- Ru2Rh [Cmcm]: DFT-PBEsol mean atomic volume 13.4 A^3/atom
- LaAsO4 [I41/amd]: DFT-PBEsol mean atomic volume 15.1 A^3/atom
- alpha-SnO [P4/nmm], sheet, 1 layer: revPBE+D3 ionization energy 5.10 eV; vs experiment: SnO (P4/nmm): ionisation energy 4.65 eV (film, p-type, measured in air, photoelectron spectroscopy in air)
- InAlSc3N5 [Imm2, No. 44]: PET-MAD-S 1.6 (machine-learned potential) (remark: doubtful: the cell and its end members may not have kept one structure) mixing energy relative to Sc3In2N5 and Sc3Al2N5 in the Immm structure 35.81 meV atom⁻¹
- magnesium germanium nitride (MgGeN2) [P3m1, No. 156], neutral Mg-site vacancy, periodic cell with 36 atoms: HSE06@PBE calculated largest gap near E_F 1.185 eV, calculated E_gap (HOMO-LUMO) 1.185 eV, cell spin magnetic moment 2 Bohr magnetons, maximum atom-resolved spin moment 0.205 Bohr magnetons; vs experiment: MgGeN2 (Pna21): band gap 4.28 eV (film, optical transmittance)
- simple cubic germanium, neutral B at an interstitial site, periodic cell with 32 atoms: DFT-PBE density of electronic states g(E) within roughly 0.4 eV on either side of the Fermi level 0.461 states/eV per atom
- rhombohedral Sb [R-3m], (0001) surface, 11.0 Å film: DFT-PBEsol γ_surf 0.28 J/m2
- InScN2 [P2/m, No. 10], neutral Sc-site vacancy (site 2 of 2), periodic cell with 24 atoms: DFT (LDA) (remark: doubtful: the moment doesn't fit the electron count, so bands are partly filled on this k-mesh) cell spin magnetic moment 2.057 Bohr magnetons, maximum atom-resolved spin moment 0.253 Bohr magnetons
- wurtzite AlN [P63mc], Zn substituting for Al, 5.56% Zn: DFT-PBEsol unit-cell parameter a 3.132 Å, cell length c 4.999 Å, average bond length at the dopant site (4 nearest neighbors) 2.001 Å, relative change in volume per atom 0.771 %
- titanium orthosilicate (TiSiO4) [Pmc21, No. 26]: DFT-PBEsol (remark: doubtful) average electron effective mass 2.20 mₑ
- barium tetrafluorostannate (BaSnF4) [P4/nmm, No. 129], isolated sheet, 2 monolayers: HSE06@PBE E_vac − E_CBM 1.91 eV
- (0001)-oriented SnMn3 surface [P63/mmc, No. 194], thickness t = 6.4 Å: DFT-PBEsol net spin moment 1.48 μB/atom
- TaVO5 [P21/m], (010) surface, 9.3 Å film: DFT-HSE06 calculated direct band gap 2.627 eV
- (100)-oriented Ni2PI surface [Pmn21, No. 31], thickness t = 5.2 Å: DFT-PBE density of electronic states g(E) within roughly 0.2 eV on either side of the Fermi level 0.770 states/eV per atom
- Al4SnO8 [C2/m], neutral O vacancy (next to 3 Al), 26-atom cell: PBE0 calculated largest gap near E_F 4.531 eV, calculated E_gap (HOMO-LUMO) 4.531 eV
- C40 VSi2 [P6222], (0001) surface, 10.6 Å film: DFT-PBE net spin moment 0.20 μB/atom
- Ta2BP, thin film exposing the (11-20) face, approximately 8 Å thick, indexed in the ordered unit cell, with Ga on the outermost B sites: r2SCAN+SOC vacuum work function 4.83 eV
- (001)-oriented MoHfN2O2 surface [C2/m, No. 12], thickness t = 13.0 Å: WC (remark: doubtful: it includes the strain energy of another functional's geometry) γ_surf 0.61 J/m2
- AuScGe [P63mc, No. 186]: DFT-PBE mean atomic volume 19.0 A^3/atom; vs experiment: volume 18.34 Å³/atom (diffraction)
- zinc(II) oxide (ZnO), neutral O-site vacancy, periodic cell with 36 atoms: DFT-PBE calculated largest gap near E_F 1.571 eV, calculated E_gap (HOMO-LUMO) 1.571 eV; vs experiment: undoped ZnO (P63mc): band gap 3.35 eV (300 K)
- AlGaIn2Sb4 [Cm, No. 8]: DFT (LDA) unit-cell parameter a 7.687 Å, lattice parameter b 4.443 Å, cell length c 14.74 Å, volumetric mass density 5.450 g/cm3, average nearest-neighbour interatomic distance 2.691 Å, mean nearest-neighbour (NN) distance of antimony for a coordination number of 4 2.721 Å
- (11-20)-oriented Al2Ga2InAs5 surface [R3m, No. 160], thickness t = 8.1 Å: DFT-PBEsol E_vac − E_CBM 4.14 eV
- AlInN2 [P3m1, No. 156]: PET-OMAD-S (machine-learned potential) mean atomic volume 12.9 A^3/atom
- NiIr2RuSi8 [Cmmm, No. 65]: rev-vdW-DF2 density of electronic states g(E) within roughly 0.4 eV on either side of the Fermi level 0.355 states/eV per atom